compound; space group; system; theory; volume per atom [Å^3/atom]; measured
δ-MoN; P63mc; -; MACE-MPA-0 (machine-learned potential); 9.9; volume 10.01 Å³/atom (diffraction)
W2Mo2SeTe7; Pm; -2% biaxial strain in the (001) plane; PBE+D3(BJ); 23.8; -
bcc Ta; -; -; LDA; 17.2; volume 18.01 Å³/atom (diffraction)
Rh2NiCu2Al5; C2/m; -0.8% uniaxial strain along [010]; SevenNet-0 (machine-learned potential); 14.1; -
LiEuPdSi2; P4/nmm; -; PBE+U; 19.4; -
TiNbSi4; F222; +1% biaxial strain in the (100) plane; MACE-MPA-0 (machine-learned potential); 14.7; -
CdHgZn2Te4; P3m1; -; Stillinger-Weber (force field); 31.0; -
Pu2C3-type La2C3; -; -1.5% uniaxial strain along [111]; MACE-MPA-0 (machine-learned potential); 17.1; unstrained La2C3 (I-43d): volume 17.14 Å³/atom (diffraction)
ordered Zr0.25Hf0.75Si; Pm; +2.4% biaxial strain in the (001) plane; PET-OMat-S (machine-learned potential); 17.8; -
InVO4; Cmmm; -; PW91; 11.7; InVO4 (Cmcm): volume 13.53 Å³/atom (diffraction)
NbMo3C2N2; P3m1; +1.2% biaxial strain in the (0001) plane; PET-MAD-S 1.6 (machine-learned potential); 10.7; -
W2MoSi6; C222; -0.5% biaxial strain in the (001) plane; PBEsol; 13.2; -
Ba2ZrTiO6; Fm-3m; +1.6% biaxial strain in the (110) plane; PBEsol; 13.8; -
TaTiSi2; R-3m; -; PET-OMat-S (machine-learned potential); 16.8; -
thortveitite-type Cd2As2O7; -; -; PBEsol; 13.9; volume 13.55 Å³/atom (293 K, diffraction)
Ir3NiSi4; R3; -; MACE-MPA-0 (machine-learned potential); 12.9; -